Calculated properties

| Compound | Space group | System | measured | Theory | Result |
|---|---|---|---|---|---|
| PbCu15Zn8GaSn7S32 | P1 | compare: mixture | - | RPBE | GGA-RPBE atomic volume 21.53 Å³ per atom; formation energy computed using the RPBE functional -0.413 eV atom⁻¹ |
| As2MnO6Si | P-1 | compare: mixture | - | RPBE | GGA-RPBE atomic volume 18.70 Å³ per atom; formation energy computed using the RPBE functional -1.626 eV atom⁻¹; RPBE max. site moment 3.95 μB |
| Al3MoZr2 | P63/mmc | compare: mixture | - | RPBE | GGA-RPBE atomic volume 18.39 Å³ per atom; formation energy computed using the RPBE functional -0.404 eV atom⁻¹; RPBE max. site moment 0.00 μB |
| LuPt2In | P63/mmc | compare: mixture | - | RPBE | GGA-RPBE atomic volume 20.59 Å³ per atom; formation energy computed using the RPBE functional -0.920 eV atom⁻¹ |
| Bi2Pt3Sn | P63/mmc | compare: mixture | - | RPBE | GGA-RPBE atomic volume 23.30 Å³ per atom; formation energy computed using the RPBE functional -0.339 eV atom⁻¹ |
| Ni2SbZr | P63/mmc | compare: mixture | - | RPBE | GGA-RPBE atomic volume 16.52 Å³ per atom; formation energy computed using the RPBE functional -0.536 eV atom⁻¹ |
| Ba9Ge3N10 | P63/m | compare: mixture | - | RPBE | GGA-RPBE atomic volume 23.47 Å³ per atom; formation energy computed using the RPBE functional -0.342 eV atom⁻¹ |
| PtTe | P63/mmc | compare: structure | volume = 19.93 Å³/atom (diffraction) | RPBE | GGA-RPBE atomic volume 22.76 Å³ per atom; formation energy computed using the RPBE functional -0.167 eV atom⁻¹ |